Calculated properties

When Cd<sub>2</sub>YNaTe<sub>4</sub> [P-3m1, No. 164] is calculated with HSE, the computed least direct gap is 1.92 eV. When NaAu3Ga2Al2S8 [Pbam] is calculated with r2SCANh, the computed least direct gap is 2.91 eV, the computed band gap with spin-orbit coupling is 2.81 eV, the density is 4.97 g/cm³ and the energy above competing phases is 37 meV/atom. We ran HSE on SnPd<sub>3</sub>O<sub>8</sub> [P2/m, No. 10] and found that its computed least direct gap is 2.87 eV. We ran HSE on B2P2O7F2 [P3] and found that its computed least direct gap is 8.91 eV. When Sn<sub>2</sub>GeRuS<sub>4</sub> [P1, No. 1] is calculated with HSEsol, the computed least direct gap is 2.16 eV, the density is 5.39 g/cm³ and the energy above competing phases is 52 meV/atom. We ran HSE on ordered Mg<sub>3</sub>As<sub>1.5</sub>P<sub>0.5</sub> [P-3m1, No. 164] and found that its computed least direct gap is 1.79 eV. When GaAlI4 [P212121] is calculated with HSE, the computed least direct gap is 4.04 eV. We ran HSE on NbTl<sub>3</sub>Se<sub>4</sub> [I-43m, No. 217] and found that its computed least direct gap is 2.61 eV. When NbAlSr<sub>2</sub>O<sub>6</sub> [Fm-3m, No. 225] is calculated with HSE, the computed least direct gap is 4.61 eV, the density is 5.54 g/cm³ and the energy above competing phases is -30 meV/atom. We ran HSE on K<sub>3</sub>As<sub>4</sub>OBr<sub>2</sub>Cl<sub>4</sub>F<sub>7</sub> [P1, No. 1] and found that its computed least direct gap is 4.65 eV, its computed band gap with spin-orbit coupling is 4.58 eV, its density is 2.65 g/cm³ and its energy above competing phases is 20 meV/atom. We ran HSE on Ru4Te7Se [R3] and found that its computed least direct gap is 1.16 eV, its density is 8.95 g/cm³ and its energy above competing phases is 22 meV/atom. When Zn2AsI [Pmmn] is calculated with HSE, the computed least direct gap is 1.58 eV. When MgInGaTe2Se2 [P1] is calculated with HSE, the computed least direct gap is 2.07 eV. When SnGa<sub>2</sub>Te [I-42d, No. 122] is calculated with HSE, the computed least direct gap is 0.70 eV. When AgNaAs<sub>2</sub> [Pna2<sub>1</sub>, No. 33] is calculated with HSE, the computed least direct gap is 1.10 eV and the density is 4.82 g/cm³. We ran HSE on CsZn2GeP3 [Ama2] and found that its computed least direct gap is 0.75 eV. When AlBe<sub>3</sub>RuB [R3m, No. 160] is calculated with HSE, the computed least direct gap is 1.58 eV and the computed band gap with spin-orbit coupling is 1.00 eV. When PbCs<sub>2</sub>Ge [I4<sub>1</sub>/a, No. 88] is calculated with HSE, the computed least direct gap is 1.19 eV and the computed band gap with spin-orbit coupling is 1.06 eV. We ran HSE on TaLuBa<sub>2</sub>S<sub>6</sub> [P2<sub>1</sub>/c, No. 14] and found that its computed least direct gap is 1.83 eV, its density is 5.50 g/cm³ and its energy above competing phases is 37 meV/atom. We ran r²SCAN on Cu2Nb4O11 [Cc] and found that its computed least direct gap is 1.33 eV. When Te<sub>8</sub>S [C2, No. 5] is calculated with HSE, the computed least direct gap is 1.17 eV. When GaAlO3 [R32] is calculated with HSE, the computed least direct gap is 6.18 eV and the computed band gap with spin-orbit coupling is 6.02 eV. In the lab, GaAlO3 (alloy, R-3c) shows a band gap of 6.45 eV (film, XPS energy-loss onset). We ran HSE06+D3 on ordered Hg<sub>0.5</sub>Zn<sub>0.5</sub>Se<sub>0.5</sub>S<sub>0.5</sub> [R3m, No. 160] and found that its computed least direct gap is 1.28 eV, its density is 6.66 g/cm³ and its energy above competing phases is 67 meV/atom. We ran HSE on Mo<sub>7</sub>V<sub>3</sub>Se<sub>18</sub> [R-3m, No. 166] and found that its computed least direct gap is 1.06 eV.